NdMnO3 (Pnma): calculated and measured properties

Highest zone-center phonon (calculated without LO-TO splitting)
- calculated, r2SCAN+U: 601 cm⁻¹
- expt.: 606.2 cm⁻¹ (polarized micro-Raman at room temperature)

Curie-Weiss temperature
- calculated, r2SCAN+U fit to orders: 265 K
- expt.: 30 K (approximate, from linear high-temperature 1/chi, magnetic susceptibility)
- expt.: 45 K (Curie-Weiss fit 300-750 K)

Volume
- calculated, r2SCAN+U: 12.08 Å³/atom
- calculated, PBE+U: 12.45 Å³/atom
- calculated, r2SCAN: 11.78 Å³/atom
- calculated, r2SCAN+U+rVV10: 11.94 Å³/atom
- calculated, HSE06: 12.04 Å³/atom
- expt.: 11.67 Å³/atom (323 K, diffraction)
- expt.: 11.90 Å³/atom (diffraction)
- expt.: 11.95 Å³/atom (diffraction)